Calculated properties

SnSe2 (space group I-42d), -4.5% uniaxial strain along [110]
functional: AM05
calculated smallest direct gap: 1.284 eV
lab value: SnSe2 (phase not stated): smallest direct gap 1.97 eV (single crystal, 77 K, allowed direct transitions, n-type, optical absorption)

O1 S5 Sr1 Ta2 (space group #8), uniaxial strain ε = +2% along [001]
functional: DFT (PBEsol)
remark: without LO-TO splitting
ω_max(Γ): 552 cm⁻¹

Ti-Nb-Au compound TiNbAu (space group #129), +2.4% strain along the [100] axis, no transverse cell relaxation
functional: r2SCAN meta-GGA
remark: without LO-TO splitting
ω_max(Γ): 236 cm⁻¹

C5 Sn3 (space group #160)
functional: DFT (PBEsol)
calculated E_gap: 0.00 eV

CoAlSi (space group P21/m), at 9 GPa
functional: HSE03
DOS near EF (about ±0.2 eV): 0.369 states/eV per atom

Ti2Bi (space group I4/mmm), +3% biaxial strain in the (100) plane
functional: HSE06 hybrid DFT
remark: without LO-TO splitting
ω_max(Γ): 279 cm⁻¹

In4 S1 Se3 (space group #160)
functional: r2SCAN+D3(BJ)
calculated E_gap: 0.91 eV

Hf1 Ni4 Sb4 Ti1 Zr1 (space group #82)
functional: N12
hole eff. mass (directional harmonic avg.): 0.733 mₑ

Sr-Ga-Al compound SrGa₂Al₄ (space group #65)
functional: HSE06 hybrid DFT
calculated E_gap: 0.00 eV

ZrHfNiSi₃ (zirconium hafnium nickel silicide) (space group #38), cell parameters taken from ZrTiNiSi₃
functional: DFT (PBEsol)
min. optical phonon freq. at Γ (imag. as negative): 130.8 cm⁻¹

Ge1 Hf2 N1 (space group #194)
functional: TM
enthalpy of formation: -1.25 eV atom⁻¹

Zr-Ag-Al compound Zr₂AgAl (space group #123), uniaxial strain ε = +1% along [110]
functional: r2SCAN meta-GGA
lattice parameter along the a axis: 3.077 Å
length of lattice vector c: 8.208 Å
mass per unit volume: 6.779 g cm⁻³
mean nearest-neighbour distance: 2.968 Å
minimum first-shell distance around Ag: 3.010 Å
distance from silver to the furthest atom in its first coordination sphere: 3.077 Å

Sc-Cd-Ga compound ScCdGa (space group #187)
functional: DFT-LDA
volume per atom: 18.4 Å³ per atom

BiNbO4 (space group Cmc21), +2% biaxial strain in the (001) plane
functional: r2SCAN meta-GGA
remark: without LO-TO splitting
ω_max(Γ): 874 cm⁻¹
lab value: unstrained BiNbO4 (Pnna): highest zone-centre phonon 894 cm⁻¹ (powder, Raman scattering at room temperature)

Rh4AgLi (space group Pmmm)
functional: v2-sregTM
DOS near EF (about ±0.2 eV): 1.147 states/eV per atom

Lu₃FeSb (lutetium iron antimonide) (space group #221)
functional: HSE06 hybrid DFT
remark: without LO-TO splitting
ω_max(Γ): 181 cm⁻¹

Pt4Cu (space group I4/mmm)
functional: r2SCAN meta-GGA
remark: without LO-TO splitting
ω_max(Γ): 226 cm⁻¹

Tl₄CuAg₃S₄ (thallium copper silver sulfide) (space group #121)
functional: SCAN+rVV10
hole eff. mass (directional harmonic avg.): 0.716 mₑ

Lu2PdAg (space group P4/mmm)
functional: r2SCAN meta-GGA
remark: without LO-TO splitting
ω_max(Γ): 126 cm⁻¹

TeSe2 (space group Cmmm)
functional: rev-vdW-DF2
volume per atom: 29.7 Å³ per atom

In₄GaP₅ (indium gallium phosphide) (space group #160)
functional: HISS
calculated E_gap: 1.64 eV
lab value: Ga0.2In0.8P (alloy, F-43m): band gap 1.54 eV (single crystal, 300 K, direct, absorption)

C1 Ge3 Si2 Sn2 (space group #38), at a pressure of 8 GPa
functional: DFT-LDA
min. optical phonon freq. at Γ (imag. as negative): 32.01 cm⁻¹

Ru-Cu compound RuCu₃ (space group #65)
functional: DFT (PBEsol)
DOS near EF (about ±0.2 eV): 0.381 states/eV per atom
shear modulus (VRH average): 80.44 GPa
modulus of elasticity (Hill average): 213.5 GPa
direction-averaged Drude plasma frequency: 5.616 eV
bulk resistivity × MFP, directional mean: 10.75 10⁻¹⁶ Ω m²
polycrystalline Poisson's ratio ν (Hill average): 0.327

C1 Mg1 Sc1 Sn1 Ti1 (space group #47), uniaxial strain ε = +1.5% along [010]
functional: r2SCAN+rVV10
volume per atom: 16.9 Å³ per atom

CsRb2NbSe3Te (space group Cm)
functional: DFT (PBEsol)
remark: without LO-TO splitting
ω_max(Γ): 318 cm⁻¹

LiCu2VSe3S (space group Cm)
functional: DFT-LDA
polycrystalline shear wave velocity: 1.634 km s⁻¹
elastic Debye temperature θD: 197.0 K

Sc-Al-Rh compound ScAlRh₂ (space group #71)
functional: DFT (PBEsol)
mass per unit volume: 7.921 g cm⁻³
mean nearest-neighbour distance: 2.664 Å
mean interatomic distance between aluminum and its 8 nearest neighbouring atoms: 2.664 Å

Sc₃AlSi₂ (scandium aluminum silicide) (space group #71), shear strain of +1.12% between the [100] and [010] directions
functional: HSE06 hybrid DFT
min. optical phonon freq. at Γ (imag. as negative): 156.8 cm⁻¹

Al3 La1 Si1 (space group #107)
functional: PET-MAD-S 1.6 (machine-learned potential)
min. optical phonon freq. at Γ (imag. as negative): 113.8 cm⁻¹

Ru2Al7 (space group P-31m)
functional: DFT (PBEsol)
bulk modulus B: 129 GPa

Ru3P2 (space group P-3m1)
functional: HSE06 hybrid DFT
enthalpy of formation: -0.69 eV atom⁻¹

TiNbCu₂Si₄ (titanium niobium copper silicide) (space group #99)
functional: DFT (PBEsol)
DOS near EF (about ±0.2 eV): 0.229 states/eV per atom
shear modulus (VRH average): 113.0 GPa
modulus of elasticity (Hill average): 275.1 GPa
C11: 289.2 GPa
C12: 123.1 GPa
C13: 98.37 GPa